1. moissanite-6H (CSi), (10$\bar{1}$0) biaxial strain, ε = -1%: GFN1-xTB (tight binding) average volume per atom 11.1 Å³ per atom [experimental value: unstrained CSi (6-layer polytype, P63mc): volume = 10.36 Å³/atom (diffraction)]
2. Sr2MnTeO6 in I4/m: EV93 (remark: not the ground state) largest atomic spin magnetic moment 4.439 Bohr magnetons
3. Hf$_{2}$N in I4$_{1}$/amd: DFT-LDA (remark: doubtful: it includes the strain energy of another functional's geometry) ΔE$_{f}$ -1.52 eV per atom
4. GaHfPt in P$\bar{6}$m2: PBEsol+SOC lowest optical-branch frequency at the BZ center (negative for an imaginary mode) 93.93 1/cm